Simulation summary

PtO2, sheet, on the lattice of SnO2 | DFT-LDA | calculated VBM–CBM gap 1.39 eV
Sr4As2ClBr (space group P-1, triclinic) | HSE06 hybrid DFT | calculated VBM–CBM gap 1.29 eV
V3HgN2 (space group P63/mmc) | PBEsol+DMFT | calculated VBM–CBM gap 0.00 eV
CuGeNS (space group R3m, rhombohedral) | HSEsol | calculated VBM–CBM gap 0.00 eV
In2Al3As3Sb2 (space group Imm2, orthorhombic) | r2SCAN+D3(BJ) | calculated VBM–CBM gap 0.78 eV
CaBi2O6 (space group P-31m, trigonal) | DFT-LDA | calculated VBM–CBM gap 1.09 eV
Zn2Si2PSb2As (space group C2), +4.5% biaxial strain in the (001) plane, other dimensions held | r2SCANh | calculated VBM–CBM gap 0.82 eV
KCdFBrCl (space group Pm, monoclinic), ordered, space group Pm, 57% unlike pairs | HSE06 hybrid DFT | calculated VBM–CBM gap 4.65 eV
Ba2HfBiO6 (space group P-1, triclinic) | DFT-LDA | calculated VBM–CBM gap 0.00 eV
TiIrCuIn (space group F-43m), +1.6% biaxial strain in the (111) plane | HSE06 hybrid DFT | calculated VBM–CBM gap 0.00 eV
GeSb3 (space group R-3m, rhombohedral) | SCAN+rVV10 | calculated VBM–CBM gap 0.00 eV
NbMoSe5 (space group P21/m, monoclinic) | rMGGAC | calculated VBM–CBM gap 0.00 eV
Ga5InN6 (space group P2/m), on the lattice of Sc5InN6 | HSEsol (remark: doubtful: a control may not isolate what it is meant to, or may not be quite as described) | calculated VBM–CBM gap 0.94 eV
Zr4PtIn2Ga (space group I4/mmm, tetragonal) | HSE06 hybrid DFT | calculated VBM–CBM gap 0.00 eV
MoPdPt (space group Cmmm, orthorhombic) | HISS | calculated VBM–CBM gap 0.00 eV
Ta3Co5 (space group Cmmm), at 4 GPa | HSE06 hybrid DFT | calculated VBM–CBM gap 0.00 eV
La2Ni4ZnGa3 (space group P-4m2), -2.4% uniaxial strain along [110] | DFT (PBEsol) | calculated VBM–CBM gap 0.00 eV
TaSn2 (space group P6222) | BLYP | calculated VBM–CBM gap 0.00 eV
2H-GeC | GFN1-xTB (tight binding) | calculated VBM–CBM gap 2.98 eV
NiSb2O6 (space group Cmmm) | v2-sregTM | calculated VBM–CBM gap 0.00 eV [measured: NiSb2O6 (tetragonal trirutile, P42/mnm): band gap 3.2 eV (powder, nanostructure, UV-vis absorption)]
C18H12N2O2 (space group C2, monoclinic), at 4 gigapascals | HISS | calculated VBM–CBM gap 3.75 eV
C10H8I2N2Pt (space group C2/c, monoclinic), at 2 gigapascals | rev-vdW-DF2 | calculated VBM–CBM gap 1.42 eV
YAu2Al (space group Fm-3m, cubic) | HSE06 hybrid DFT | calculated VBM–CBM gap 0.00 eV
C4H11NO2S (space group Pmn21) | evGW@r2SCAN | calculated VBM–CBM gap 9.82 eV